According to PBEsol, GaAl₃N₄ (P4̄m2) (-2.4% biaxial strain in the (001) plane) has an energy relative to the unstrained structure of 11.07 meV per atom and a ⟨σ_∥⟩ (tension positive) of -7.076 GPa. At the PBEsol level, Nb₂O₅ (C2/m) (+1.6% uniaxial strain along [100]) shows an energy relative to the unstrained structure of 0.468 meV per atom and a uniaxial normal stress (compression negative) of 0.542 GPa. According to SCAN0, SrV2O6 (C2/m) (on the lattice of CaV2O6) has a calculated smallest direct gap of 5.584 eV. At the PET-OMat-S (machine-learned potential) level, Si₂CGe (P4̄m2) shows a volume per atom of 15 Å³ per atom. At the PET-OMat-S (machine-learned potential) level, TiSi2C3 (P3m1) shows a G_VRH of 85.42 GPa, a Hill-averaged Young's modulus of 221.9 GPa, a C11 of 364.5 GPa, a C12 of 100.5 GPa, a C13 of 81.28 GPa and a C33 of 399.4 GPa. According to r2SCAN, BeZnTe₂ (R3m) (+4.5% biaxial strain in the (0001) plane) has a volume per atom of 27 Å³ per atom. According to PET-OMat-S (machine-learned potential), Ag₂InBSe₄ (I4̄) has a compression modulus of 54 GPa. At the PBEsol level, Ca3PbS4 (P4/mmm) (remark: doubtful) shows a direction-averaged optical dielectric constant of 7.873 and a long-wavelength refractive index n_∞ averaged over polarisation directions of 2.806. At the LDA level, FePSe (Pmn2₁) shows a D(E) averaged from about 0.2 eV below to about 0.2 eV above E_F of 0.502 states/eV per atom, a DOS spin polarization near E_F of -62.24 % and a max. atomic spin moment m_s of 0.695 μ_B. According to optB88-vdW, AgZnInS3 (Cm) has a minimum optical phonon frequency ω_min at the Γ point (imaginary modes negative) of 31.86 cm-1. At the CHGNet 0.3.0 (machine-learned potential) level, Pb₄CdSTe₄ (R3̄m) (at 4 GPa) shows a volume per atom of 30 Å³ per atom. At the r2SCAN level, Ga₅P₄Sb (Imm2) (+1% biaxial strain in the (100) plane) (remark: without LO-TO splitting) shows a highest optical phonon frequency at Γ of 372 cm-1. At the LDA level, Ga₇N₃Sb₄ (R3) shows a D(E) averaged from about 0.4 eV below to about 0.4 eV above E_F of 0.192 states/eV per atom. At the HSE06 level, Fe₃N₂ (I4/mmm) (+1.5% uniaxial strain along [100]) (remark: not the ground state) shows a calculated bandgap of 0.0 eV. At the PBEsol level, K₂MgCdSb₂ (P4̄m2) shows a minimum optical phonon frequency ω_min at the Γ point (imaginary modes negative) of 54.52 cm-1, an orientation-averaged phonon thermal conductivity at 300 K of 1.904 W/mK, a phonon thermal conductivity perpendicular to the c-axis at 300 K of 2.407 W/mK, a phonon thermal conductivity along the c-axis at 300 K of 0.897 W/mK and a directionally averaged lattice thermal conductivity at 300 K without isotope scattering of 1.921 W/mK. According to TASK, TiGeSi₂O₈ (Immm) has an electron effective mass of 1.38 m₀. At the PBEsol level, HfSiS₄ (I4₁/amd) shows a calculated smallest direct gap of 1.785 eV. According to r2SCAN, KPt₂Se₃ (R3̄m) (remark: doubtful) has a direction-averaged optical dielectric constant of 8.870 and a long-wavelength refractive index n_∞ averaged over polarisation directions of 2.978. According to r2SCAN, RhZn₂In (I4̄m2) has an a-axis length of 3.859 Å, a lattice parameter c of 8.227 Å, a crystal density of 9.445 g cm⁻³ and an average nearest-neighbor distance ⟨d_NN⟩ of 2.729 Å. According to HSE06, CsMg₂GaSe₄ (I4̄2m) has a calculated bandgap of 2.2 eV. At the r2SCAN level, NaScS₂O₈ (P3̄m1) shows an E_form of -2.2 eV per atom. According to HSE06, WGe₂ (I4/mmm) (+1.5% uniaxial strain along [100]) has a D(E) averaged from about 0.2 eV below to about 0.2 eV above E_F of 0.107 states/eV per atom, an energy relative to the unstrained structure of 3.416 meV per atom and a uniaxial normal stress (compression negative) of 4.949 GPa. According to RPA@r2SCAN, B11 TiAu has an E_form of -0.4 eV per atom. At the evGW0@r2SCAN level, CsBeAs (C2/m) shows a calculated bandgap of 2.6 eV. At the PET-MAD-S 1.6 (machine-learned potential) level, CaSnSSe (Pmm2) shows a volume per atom of 26 Å³ per atom. According to HISS, hexagonal FeGe (+3% biaxial strain in the (10-10) plane, other dimensions held) has a D(E) averaged from about 0.2 eV below to about 0.2 eV above E_F of 0.263 states/eV per atom, a DOS spin polarization near E_F of 13.67 %, a max. atomic spin moment m_s of 3.026 μ_B, an energy relative to the unstrained structure of 19.82 meV per atom and a ⟨σ_∥⟩ (tension positive) of 6.160 GPa. Experimentally, unstrained FeGe (B35-type hexagonal kagome (CoSn type), P6/mmm) has an ordered moment of 1.5 μB (single crystal, for Fe, neutron scattering). According to PBEsol, Sr8IrRu3 (Pm-3m) (remark: doubtful: the cell and its end members may not have kept one structure) has an energy of mixing ΔE_mix (reference states: Sr₂Ir and Sr₂Ru, both in space group Fm3̄m) of -9.929 meV per atom. According to r2SCAN, MgZr₂Ge (P4/mmm) has a ρλ figure of merit for basal-plane transport of 10.20 10⁻¹⁶ Ω m² and a ρ_0λ along c of 12.12 10⁻¹⁶ Ω m². At the HSE12s level, MgCdInBi (Pmmm) (remark: doubtful) shows an energy of mixing ΔE_mix (reference states: Mg₂InBi and Cd₂InBi, both in space group P4/mmm) of -19.04 meV per atom. At the BLYP level, MgSi₄ (I4/m) shows a D(E) averaged from about 0.2 eV below to about 0.2 eV above E_F of 0.384 states/eV per atom. According to r2SCAN, Ni4AuGa3 (P4/mmm) has a volume per atom of 12 Å³ per atom. According to PBEsol, ZrO₂ (P4₂/nmc) (-1% biaxial strain in the (100) plane) has an energy relative to the unstrained structure of 2.363 meV per atom and a ⟨σ_∥⟩ (tension positive) of -3.120 GPa.